Computed values

Formula; Space group; Case; Method; Remark; Result; experimental value
orthorhombic ScPoBr; Pmmn, no. 59; atomically thin sheet, thickness 1 layer; r2SCAN+D3(BJ); -; energy of cleavage 0.2 J/m²; -
rhombohedral ScMoO2; R-3m, no. 166; -; CHGNet 0.3.0 (machine-learned potential); without LO-TO splitting; top zone-centre optical mode 473 cm⁻¹; -
Ga5N2As2Sb; R3m; Ge substituting for As (site 1 of 2), 1 in 8; hybrid DFT (HSE06); doubtful; "net spin magnetization integrated over the cell 0.000 μB; largest on-site spin moment 0.000 μB"; -
orthorhombic VIr5; Cmmm, no. 65; (100) surface, film thickness 3.8 Å; HSE12+SOC; -; DOS within ~0.2 eV of E_F 0.864 states/eV per atom; -
wolframite nickel tungstate; -; -; PBE0-1/3; -; "computed largest eigenvalue gap in the neighborhood of the Fermi level 4.934 eV; computed occupied-unoccupied gap 4.934 eV; largest on-site spin moment 1.750 μB"; band gap 2.97 eV (wolframite), ordered moment 2.25 μB (for Ni, by neutron diffraction, on a single crystal)
rhombohedral MnHfF6; R-3, no. 148; -; DFT (r2SCAN); -; average volume per atom 16 Å^3/atom; -
Y2HfO5; Cmcm; -; DFT (r2SCAN); -; computed E_g^dir 4.895 eV; -
hexagonal ordered Ti2CGe0.5Sn0.5; P-6m2, no. 187; -; DFT (PBEsol); -; DOS within ~0.4 eV of E_F 0.431 states/eV per atom; -
L10 AuCu; -; molybdenum-for-copper substitution (MoCu), 1 out of 16; DFT (PBEsol); -; DOS within ~0.4 eV of E_F 0.402 states/eV per atom; -
cubic strontium nitride fluoride; Fd-3m, no. 227; -; DFT (r2SCAN); -; E_form -2.1 eV per atom; -
HfPd2Ag; P4/mmm; (110) surface, 12.0 Å film; WC; -; work function Φ 4.5 eV; -
tetragonal Hf5MoRu4; P4/mmm, no. 123; (110) surface, film thickness 4.5 Å; DFT (r2SCAN); -; E_surf 2.3 J/m²; -